Compound, Space group, Case, Theory, Remark, Average volume per atom [A^3/atom], experiment
rutile HfO2, -, -, GGA-PBE, doubtful, 12.9, HfO2 (P21/c): volume 11.53 Å³/atom (diffraction)
BiTi2LaO6, R32, under biaxial strain of +0.8% in the (0001) plane, GGA-PBEsol, -, 12.1, -
TiSnPb2O6, P4mm, -, GGA-PBE, -, 14.7, -
akimotoite (MgSiO3), -, -, GGA-PBEsol, -, 8.9, volume 8.75 Å³/atom (diffraction)
LiNbO3, C2/m, -, GGA-PBEsol, -, 11.9, LiNbO3 (R3c): volume 10.62 Å³/atom (diffraction)
TiZrBa2Se6, Pmm2, at 1.5 gigapascals, PET-OMat-S (machine-learned potential), -, 27.4, -
Pb2SeTe, Pmc21, +1.5% biaxial strain in the (100) plane, GGA-PBEsol, -, 31.9, -
ZrHf, P-6m2, under biaxial strain of +3% in the (0001) plane, r²SCAN, -, 23.8, -
wurtzite CdS, P63mc, -, r²SCAN, -, 25.4, volume 25.12 Å³/atom (diffraction)
WGeSiO6, P2, -, DFT-LDA, -, 15.1, -
La2NiLiSb4, P-4m2, +1% biaxial strain in the (100) plane, GGA-PBE, -, 25.5, -
CdCl2-type NiI2, R-3m, -, DFT-LDA, not the ground state; doubtful, 25.2, -
hexagonal diamond Sn, P63/mmc, -1% biaxial strain in the (11-20) plane, PET-OMat-S (machine-learned potential), -, 36.3, "unstrained Sn (I41/amd): volume 27.06 Å³/atom (298 K, diffraction)"
AlB3As4, P-6m2, -, DFT-LDA, -, 19.6, -
RuCo, P4/mmm, -, GGA-PBE, -, 12.2, -
CaCdCl4, C2/m, -, PBEsol+D3, -, 24.0, -
ScGaO3, Cm, -, CHGNet 0.3.0 (machine-learned potential), -, 11.6, -
HfWO5, C2, +2.4% biaxial strain in the (100) plane, r²SCAN, -, 12.6, -
CdCu2SiSe4, I-4, -, GGA-PBEsol, -, 22.1, -
AuPt2, P-3m1, -, SevenNet-l3i5 (machine-learned potential), -, 16.6, -
SnGe, I-4m2, at 4 gigapascals, r²SCAN, -, 21.9, -
B5NP4, Cm, -, PET-OMat-S (machine-learned potential), -, 10.5, -
Bi2InTl, P4/mmm, -, GGA-PBE, -, 31.3, -
GaBPAs, P3m1, under biaxial strain of -2.4% in the (0001) plane, r2SCAN+D4, -, 16.0, -
SnMgO2, P4mm, -, vdW-DF2, -, 19.8, -
HfSi2N4, P21/m, -, GGA-PBEsol, -, 12.2, -
Mn4CdO8, R-3m, -, PBE+U, -, 13.3, -
GeHfO3, Amm2, -, SevenNet-0 (machine-learned potential), -, 14.0, -
LiBiTi2O6, Pmm2, +1.2% uniaxial strain along [100], GGA-PBE, -, 13.8, -
trirutile Ta2MgO6, -, -, MACE-MPA-0 (machine-learned potential), -, 11.8, volume 11.38 Å³/atom (diffraction)
wurtzite ZnTe, P63mc, +1% biaxial strain in the (0001) plane, MACE-MPA-0+D3(BJ) (machine-learned potential), -, 29.1, unstrained ZnTe (P63mc): volume 27.59 Å³/atom (diffraction)
alpha-Zn3P2, P42/nmc, under biaxial strain of -1% in the (001) plane, GGA-PBEsol, -, 17.7, unstrained Zn3P2 (P42/nmc): volume 18.59 Å³/atom (diffraction)